Calculations on monoclinic Cr₂F₅ (#15) (AFM, alternating (001) planes) with vdW-DF2 yield a maximum spin magnetic moment on a single atom of 3.678 Bohr magnetons and an energy relative to the FM-initialized state of 13.37 meV per Cr atom. In the lab, Cr2F5 (C2/c) shows an ordered moment of 2.66 μB (for Cr, 2 K, neutron powder diffraction).
Calculations on tetragonal Hg₄MgTe₅ (#119) with PBE yield a ΔHf of -0.30 eV atom⁻¹.
With PET-OMat-S+D3(BJ) (machine-learned potential), we obtain for orthorhombic AgCsP₂S₆ (#44) (remark: doubtful: it relaxed to a cell whose proportions differ from the given one's by over 8%; without LO-TO splitting) a top zone-centre optical mode of 615 1/cm.
Calculations on orthorhombic LiSi₂C₄ (#38) with PBEsol (remark: doubtful: it includes the strain energy of another functional's geometry) yield a ΔHf of 0.43 eV atom⁻¹.
Calculations on monoclinic SnZn₂GeO₆ (#12) (uniaxial strain ∥ [001]: -2%) with PBEsol yield an electron band mass of 0.22 m₀.
Calculations on monoclinic AlGa₂InSb₄ (#8) (external pressure of 3 GPa) with PBE yield an atomic volume of 29.6 A^3/atom.
Calculations on rhombohedral V₂Ti₄ZrN₇ (#160) with LDA yield a near-Fermi-level density of states (DOS, window half-width ≈ 0.4 eV) of 0.536 states/eV per atom.
Calculations on monoclinic TiNbSi₄ (#12) (-0.75% (001) biaxial strain) with PET-OMat-S (machine-learned potential) yield an atomic volume of 14.6 A^3/atom.
With PBE+D4, we obtain for tetragonal BiCuO₂ (#99) an atomic volume of 14.2 A^3/atom.
Calculations on cubic TiAlPbLaO₆ (#216) with MACE-MPA-0+D3(BJ) (machine-learned potential) yield an atomic volume of 11.6 A^3/atom.
With r2SCAN, we obtain for Ga4Se3Te3 (Pm) (remark: doubtful: the gap is so narrow that the bands may be inverted) a mh* (harmonic average over directions) of 0.361 m₀.
With LDA, we obtain for SrCaPb2O6 (I-42m) (remark: without LO-TO splitting) a top zone-centre optical mode of 665 1/cm.
With r2SCAN, we obtain for tetragonal RuTiSr₂O₆ (#123) (+1.2% (100) biaxial strain) a unit cell dimension c of 7.961 Å, a crystallographic density Dx of 5.667 g/cm³, a mean nearest-neighbour (NN) spacing of 2.122 Å, a d_min(Sr–first shell) of 2.766 Å, a first-shell Sr bond distance (max.) of 2.830 Å and a perpendicular strain ε⊥ along the (100) normal of -0.642 %.
Calculations on tetragonal SnTiSr₂O₆ (#87) (uniaxial strain ∥ [110]: +2%) with HSE03 yield a calculated band gap of 4.07 eV.
With HSE06@PBE, we obtain for rhombohedral ZrAl₂CaO₆ (#155) a calculated minimum direct band gap of 5.676 eV.
With MS2, we obtain for rhombohedral Al₂PAs (#160) (uniaxial strain ∥ [0001]: -0.5%) a calculated band gap of 1.76 eV.
Calculations on monoclinic MnNa₂O₂ (#15) with PBE+U yield a ΔHf of -1.70 eV atom⁻¹.
Calculations on cubic TlI (#225) with PBE+SOC yield an electron band mass of 0.29 m₀.
Calculations on L10 FeNi with r2SCAN yield a near-Fermi-level density of states (DOS, window half-width ≈ 0.2 eV) of 0.594 states/eV per atom, an average vF of 5.312 10⁵ m/s, a degree of spin polarisation around EF of -56.61 % and a maximum spin magnetic moment on a single atom of 2.911 Bohr magnetons. In experiments on Fe0.5Ni0.5 (alloy, Fm-3m), the ordered moment is 2.54 μB (single crystal, for Fe, 300 K, disordered, neutron scattering).
Calculations on orthorhombic Y₂Se₂HI (#25) with HSE06@PBE yield a calculated band gap of 1.12 eV.
Calculations on tetragonal GaIn₃Se₄ (#121) (+1% (001) biaxial strain) with CHGNet 0.3.0 (machine-learned potential) yield a strain energy Es of 0.461 meV/atom and an average of the two in-plane principal stresses (tension taken as positive) of 0.247 GPa.
With r²SCAN+rVV10, we obtain for Cs4HgCdTe2 (R-3m) (remark: doubtful: it includes the strain energy of another functional's geometry) a ΔHf of -0.84 eV atom⁻¹.
Calculations on hexagonal Ru₆Ge₂Si (#174) (+0.5% (0001) biaxial strain) with PBEsol yield a perpendicular strain ε⊥ along the (0001) normal of -0.458 %.
With LDA, we obtain for tetragonal PbSnSi₁₄ (#111) a ΔHf of 0.11 eV atom⁻¹.
With r2SCAN, we obtain for Pb3ZrTi2O9 (Cmmm) (at 6 GPa) a first-shell O bond distance (max.) of 2.076 Å and a relative volume variation of -3.222 %.
Calculations on Si5C2Ge3 (I-4m2) (+3% biaxial strain in the (001) plane) with PBE yield a cell length a of 3.678 Å, a unit cell dimension c of 25.44 Å, a crystallographic density Dx of 3.690 g/cm³, a mean nearest-neighbour (NN) spacing of 2.189 Å, a d_min(Si–first shell) of 2.081 Å and a first-shell Si bond distance (max.) of 2.348 Å.
With revPBE, we obtain for AgLi3H8N4 (I-4) (+1.5% biaxial strain in the (001) plane) an electron band mass of 0.53 m₀.
With AM05, we obtain for B20 MnSi (P213) a near-Fermi-level density of states (DOS, window half-width ≈ 0.2 eV) of 0.751 states/eV per atom, a degree of spin polarisation around EF of -32.65 % and a maximum spin magnetic moment on a single atom of 0.883 Bohr magnetons. Measurements on MnSi (P213) find an ordered moment of 0.4 μB (B20, for Mn, approximate, helical ordered state).
With MACE-MPA-0 (machine-learned potential), we obtain for Ba2BiTaO6 (R-3) an atomic volume of 16.3 A^3/atom.
With PBE+D3(BJ), we obtain for monoclinic Nb₃TaSe₈ (#10) a ΔHf of -0.81 eV atom⁻¹.
With PET-OMat-S+D3(BJ) (machine-learned potential), we obtain for tetragonal Zr₂SrBaO₆ (#123) an atomic volume of 14.6 A^3/atom.
With LDA, we obtain for wurtzite ZnO (#186) (uniaxial strain ∥ [1-100]: +1%) an atomic volume of 11.4 A^3/atom. Experimentally, unstrained ZnO (P63mc) has a volume of 11.80 Å³/atom (diffraction).